Simulation summary

| Crystal | Symmetry | Theory | Remark | Theoretical energy gap [eV] | experimental value |
|---|---|---|---|---|---|
| monoclinic digallium trisulfide | Cc, No. 9 | HSE06 | - | 3.0 | band gap 3.2 eV |
| Li(AsF5)15(BF4) | P3m1, No. 156 | rev-vdW-DF2 | - | 3.0 | - |
| cupric sulfide (CuS) | Pbca, No. 61 | HSE06 | - | 1.6 | - |
| La16O23(O2) | P1 | HSE06 | - | 4.9 | - |
| Ba8Ta16PoO24(PO3)(PO4)15 | P1, No. 1 | HSE06 | - | 2.5 | - |
| TlSc3O6 | Ia-3, No. 206 | r²SCAN | - | 2.1 | - |
| ordered PbZr0.75Ti0.25O3 | I4mm, No. 107 | HSE06 | - | 3.3 | - |
| NdAgCl4 | P-1, No. 2 | HSE06 | 4f levels left out | 4.8 | - |
| Zr2CS | R-3m | r²SCAN | - | 0.0 | Zr2CS (211 MAX phase, hexagonal, P63/mmc): band gap 0 eV (metallic, no gap) |
| AgBe2AlTe4 | Pmn2_1, No. 31 | HSE06 | - | 2.4 | - |
| RbZr2OTe2 | Amm2 | r²SCAN+rVV10 | - | 0.0 | - |
| CaNi3ZnC | P6/mmm, No. 191 | r²SCAN | - | 0.0 | - |